Calculated properties

| Crystal | Symmetry | System | measured | Method | Remark | Result |
|---|---|---|---|---|---|---|
| Li2S3Ti | #148 | - | - | r2SCAN | without LO-TO splitting | highest zone-center phonon frequency 433 cm-1 |
| GdNO6W2 | #205 | - | - | r2SCAN | - | density 4.76 g/cm³; energy above competing phases 53 meV/atom; cohesive energy 6.61 eV/atom |
| GaNa3O4V | #156 | - | - | r2SCAN, from the optical spectrum | - | plasma energy of the free electrons 2.51 eV |
| PTeI | R3m | - | - | HSE06+D3 | without LO-TO splitting | highest zone-center phonon frequency 340 cm-1 |
| C-type lutetium disilicate | - | - | optical gap = 7.15 eV (10 K, exciton peak in synchrotron VUV luminescence excitation) | HSE06 | - | calculated least direct gap 6.54 eV |
| Y2S3 (diyttrium trisulfide) | #71 | - | Y2S3 (P21/m): formation enthalpy = -1180 kJ/mol, or -2.446 eV/atom (298 K) | r2SCAN | - | formation energy -2.40 eV/atom |
| CdIn2P4Sn | #82 | - | - | r2SCAN+rVV10 | - | net magnetic moment 0.00 μB/atom |
| ZnBe2Te3 | Cmc21 | - | - | HSE06 with spin-orbit coupling where it matters, at 300 K | - | density-of-states mass of the electrons in HSE06 2.24 mₑ |
| C2LaN2Th3 | #166 | spin-orbit: if heavy | - | the Boltzmann equation for a metal (r2SCAN, scaled by Ziman's formula, with PBEsol's spin-orbit correction) | - | phonon-limited resistivity at 77 K by Ziman's formula in r2SCAN, with any correction for spin-orbit coupling 3.71 μΩ cm |
| Bi3Sb13Zn8 | #1 | temperature: 600, bands: hse06, carriers: electrons, doping: 19 | - | perturbation theory (r2SCAN) | - | electronic permittivity, as AMSET was given it 13.9 |
| As6KRbSi3Sn | #15 | - | - | HSE06 | - | calculated least direct gap 1.38 eV |
| AlH2SI3 | P21 | gap: G0W0 | - | the Bethe-Salpeter equation (on r2SCAN's bands) | - | binding energy of the lowest singlet exciton by the Bethe-Salpeter equation 0.799 eV; height of the first bright exciton above the lowest singlet 31 meV; separation of the lowest singlet from the first that isn't dark 31 meV; total oscillator strength of the first bright exciton 0.24 per nm³; best-polarised oscillator strength of the first bright exciton 0.7 per nm³; height of the lowest singlet exciton above the lowest triplet 248.8 meV |
| HfOS (hafnium oxysulfide) | #160 | - | - | r2SCAN+rVV10 | - | density 8.02 g/cm³; energy above competing phases 140 meV/atom; cohesive energy 6.92 eV/atom |
| CsKSb | #166 | (10-14) slab | - | r2SCAN | - | surface energy 0.27 J/m2 |
| Bi2Ti2O7 (bismuth pyrotitanate) | #227 | (211) slab | - | r2SCAN | perhaps lowered by a distortion | surface energy 0.76 J/m2 |
| 1T-TiTe2 | P-3m1 | - | volume = 26.76 Å³/atom (diffraction) | r2SCAN+D4 | - | volume 27.7 Å³/atom |
| CaPbSe2 | #123 | - | - | r2SCAN+rVV10 | - | bulk modulus 54 GPa |
| NaO6RhSmTa | #11 | - | - | r2SCAN | - | density 7.80 g/cm³; energy above competing phases 29 meV/atom |
| Bi2In | #164 | - | - | r2SCAN+rVV10 | - | plasma frequency along a 7.84 eV; plasma frequency along b 7.84 eV; plasma frequency along c 9.09 eV; highest plasma frequency of any direction 9.09 eV |
| As2SiTe4 | #166 | - | - | r2SCAN+D4 | - | net magnetic moment 0.00 μB/atom |
| Zr3Nb3O | Fd-3m | - | - | r2SCAN | - | density 7.56 g/cm³; energy above competing phases 36 meV/atom; cohesive energy 6.44 eV/atom; states at Fermi level 0.97 per eV per atom |
| Ba2CuGa3 | #187 | - | - | r2SCAN+rVV10 | the magnetic order is undecided | net magnetic moment 0.05 μB/atom |
| BeCo2O4 | #227 | temperature: 300, mass of: Be, mass: 24.3 | - | Boltzmann equation in the hybrid HSE06, with Be's mass set to 24.3 | - | mean lattice thermal conductivity at 300 K by the Boltzmann equation in HSE06, with one element's mass changed 64.23 W/(m K); lattice thermal conductivity in its best direction at 300 K by the Boltzmann equation in HSE06, with one element's mass changed 64.23 W/(m K); lattice thermal conductivity in its worst direction at 300 K by the Boltzmann equation in HSE06, with one element's mass changed 64.23 W/(m K); ratio of the best direction's lattice thermal conductivity to the worst's at 300 K by the Boltzmann equation in HSE06, with one element's mass changed 1.00; mean lattice thermal conductivity with one isotope of each element at 300 K by the Boltzmann equation in HSE06, with one element's mass changed 64.29 W/(m K); mean width of the phonons, as a share of their frequency, at 300 K by the Boltzmann equation in HSE06, with one element's mass changed 0.60 % |
| Ir2Te4Zn | #227 | - | - | r2SCAN+rVV10 | - | density 9.10 g/cm³; energy above competing phases 48 meV/atom; cohesive energy 4.17 eV/atom |
| Sr2ZnF2 | I4/mmm | - | - | r2SCAN | - | formation energy -2.51 eV/atom |
| O3Sn5V | #4 | - | - | r2SCAN | - | largest atomic moment 0.68 μB; magnetisation 0.00 T; size of the spin polarisation at Fermi level 0.00 %; lead of parallel spins over the best other order -7 meV per magnetic atom |
| Ag2GeMgTe4 | #31 | - | - | HSE06 | - | calculated least direct gap 0.93 eV |
| Mg3ZnSi3As6Se | R3 | - | - | r2SCANh | - | static dielectric constant 10.1 |
| Al9Co2 | #14 | - | - | r2SCAN | - | reflectance at 58.4 nm by TDDFT 5.1 %; reflectance at 30.4 nm by TDDFT 0.20 %; depth of absorption at 58.4 nm by TDDFT 53.4 nm; depth of absorption at 30.4 nm by TDDFT 90.8 nm |
| Br3CaCl2Li | #62 | - | - | r2SCAN | - | volume 28.3 Å³/atom |
| As2CaIn4Sb2Sr | #11 | (012) slab | - | r2SCAN+rVV10 | - | surface energy 0.77 J/m2 |
| Bi2Sb2Te | R-3m | (01-15) surface | - | r2SCAN+rVV10 | - | surface energy 0.36 J/m2 |